DFT results

CuN3 [I41/a] by PBE → volume 20 Å³/atom
zircon-type scandium orthophosphate by rev-vdW-DF2 → volume 11 Å³/atom [experiment: volume 10.43 Å³/atom (diffraction)]